Simulation summary

Zn2SnCaO4 (C2/m) | GGA-PBE | volume: 13.3 Å^3/atom
HgZnSTe (Pmm2) | LDA | volume: 25.4 Å^3/atom
Co2Ni2GeSi (P-6m2) | MACE-MPA-0 (machine-learned potential) | volume: 11.2 Å^3/atom
pyrite-type PtBi2 (Pa-3) | GGA-PBEsol | volume: 25.3 Å^3/atom; vs observed: volume = 25.09 Å³/atom (diffraction)